First-principles data

We ran hybrid DFT (HSE06) on MgZnHg₂O₄ [P1̄] and found that its highest zone-centre vibration of the computed cell is 653.3 cm⁻¹ and its energy of mixing from MgHgO2 and ZnHgO2 in the C2/c structure is -0.745 meV/atom. We ran r²SCAN+D3(BJ)-ATM on SrVP₂O₈ [C2/m] and found that its net magnetic moment is 0.08 μB/atom. We ran r²SCAN+SOC on CdHg₂Zn₂Se₅ [I4̄m2] (+2% biaxial strain in the (001) plane) and found that its energy relative to the unstrained cell is 3.337 meV/atom and its mean in-plane stress, positive in tension is 0.998 GPa. When W₂GeC [P6₃/mmc] is calculated with optB88-vdW, the elastic constant C33 is 306.4 GPa, the elastic constant C44 is 91.36 GPa, the Poisson's ratio (Hill average) is 0.360, the longitudinal speed of sound in a polycrystal is 4.775 km/s, the transverse speed of sound in a polycrystal is 2.235 km/s and the elastic Debye temperature is 313.7 K. We ran hybrid DFT (HSE06) on CaIn2SnO6 [R3] (at 6 GPa) and found that its volume is 12.5 Å³/atom. We ran r²SCAN+SOC on Li₂CuVS₃Se [Cm] (remark: doubtful) and found that its hole mass (harmonic mean over directions) is 1.604 m_e. When Rh2Ni3 [Immm] (-0.5% biaxial strain in the (100) plane) is calculated with hybrid DFT (HSE06), the theoretical band gap is 0.00 eV. When Rb₂LaBiTeS₃ [Pm] is calculated with CAM-B3LYP, the volume is 33.4 Å³/atom. When MgTiPt₆ [P4/mmm] is calculated with EAM (force field) (remark: without LO-TO splitting), the highest zone-center phonon frequency is 363 cm-1. We ran DFT (r2SCAN) on orthorhombic perovskite LaScO₃ (+1.6% biaxial strain in the (001) plane, other dimensions held) and found that its mean distance to the nearest neighbour is 2.177 Å, its shortest distance from Sc to its first shell of neighbours is 2.114 Å and its longest distance from Sc to its first shell of neighbours is 2.142 Å. When Nb₂RuNi [P4/mmm] (on the lattice of W2RuNi) is calculated with BEEF-vdW (remark: without LO-TO splitting), the highest zone-center phonon frequency is 291 cm-1. We ran DFT (r2SCAN) on La4Al4SeS [C2/m] and found that its volume is 26.4 Å³/atom. We ran DFT-PBEsol on MgGeS₂ [R3̄m] and found that its elastic constant C13 is 50.83 GPa, its elastic constant C33 is 120.2 GPa, its elastic constant C44 is 54.02 GPa, its Poisson's ratio (Hill average) is 0.249, its longitudinal speed of sound in a polycrystal is 6.157 km/s and its transverse speed of sound in a polycrystal is 3.558 km/s. We ran PET-MAD-S 1.6 (machine-learned potential) on PdPbF₆ [R3̄m] and found that its volume is 13.4 Å³/atom. We ran mBEEF on Sn₂GeSi [P3m1] (+1.5% biaxial strain in the (11-20) plane, other dimensions held) (remark: doubtful: the cell isn't fully relaxed) and found that its density of states within about 0.2 eV of the Fermi level is 0.195 states/eV per atom, its mean Fermi velocity is 4.125 10⁵ m/s, its energy relative to the unstrained cell is 4.470 meV/atom and its mean in-plane stress, positive in tension is 1.906 GPa. When Mn₅Al₂ [R3̄m] is calculated with DFT-PBEsol (remark: doubtful), the elastic constant C13 is 135.8 GPa, the elastic constant C33 is 383.5 GPa, the elastic constant C44 is 82.27 GPa, the largest spin moment on one atom is 2.195 μB, the Poisson's ratio (Hill average) is 0.292 and the longitudinal speed of sound in a polycrystal is 6.872 km/s. When AlB3P2Sb2 [Cmm2] (at 12 GPa) is calculated with DFT (r2SCAN), the lattice constant a is 6.901 Å, the lattice constant b is 7.129 Å, the lattice constant c is 5.035 Å, the density is 4.892 g/cm³, the mean distance to the nearest neighbour is 2.080 Å and the shortest distance from P to its first shell of neighbours is 1.980 Å. We ran HSEsol on Pt₈NiPd [P4/m] (+1.6% biaxial strain in the (001) plane) and found that its density of states within about 0.2 eV of the Fermi level is 0.585 states/eV per atom, its spin polarisation near the Fermi level is -17.43 % and its largest spin moment on one atom is 1.451 μB. When Ti₃ZnAl₂ [Cmmm] is calculated with DFT-PBEsol, the longitudinal speed of sound in a polycrystal is 6.498 km/s, the transverse speed of sound in a polycrystal is 3.542 km/s and the elastic Debye temperature is 472.5 K. We ran DFT-PBEsol on MgRuTe [F4̄3m] (remark: doubtful) and found that its electron-phonon coupling constant λ is 2.662 and its electrons' mean free path at 300 K is 1.077 nm. When K₂AgRhH₆ [P3̄m1] is calculated with HISS, the bulk modulus is 22 GPa. We ran DFT-PBEsol on vacancy-ordered double perovskite Cs2PtCl6 [Fm-3m] (at 1 GPa) and found that its lattice constant a is 9.951 Å, its density is 4.540 g/cm³, its mean distance to the nearest neighbour is 2.588 Å, its shortest distance from Pt to its first shell of neighbours is 2.321 Å, its longest distance from Pt to its first shell of neighbours is 2.321 Å and its change in volume is -6.610 %. In the lab, Cs2PtCl6 (Fm-3m) at ambient pressure shows a = 10.19 Å (powder) and a density of 4.197 g/cm³. When Ca₂ThTe₄ [Cmmm] is calculated with DFT-PBEsol (remark: doubtful), the mean electron effective mass is 0.46 m_e. We ran DFT (r2SCAN) on HfMoGa [Imma] and found that its formation energy is -0.36 eV/atom. When CaY₂Pt₂Au [I4mm] is calculated with MACE-MPA-0 (machine-learned potential), the formation energy is -1.03 eV/atom. We ran WC on GaAl2As3 [C222] and found that its volume is 23.0 Å³/atom. When Mo₄W₅ [P3̄m1] (on the lattice of Ta4W5) is calculated with DFT-PBEsol, the density of states within about 0.2 eV of the Fermi level is 0.546 states/eV per atom. We ran HSE06+D3(BJ) on InAlGa2TeSe3 [Cm] (-0.8% biaxial strain in the (100) plane) and found that its lowest optical phonon at the zone centre (negative if imaginary) is 47.59 cm⁻¹. We ran PET-MAD-S 1.6 (machine-learned potential) on SrPd [R3̄m] and found that its volume is 33.9 Å³/atom. When BiCrO₃ [R3̄c] is calculated with WC (remark: not the ground state), the volume is 11.5 Å³/atom. Experimentally, BiCrO3 (C2/c) has a volume of 11.79 Å³/atom (130 K, diffraction). We ran r²SCAN0 on MgHgSe2 [C2/m] and found that its theoretical band gap is 2.66 eV. We ran HSE06+D3(BJ) on In₂Bi₂S₅ [P3̄m1] and found that its formation energy is -0.49 eV/atom.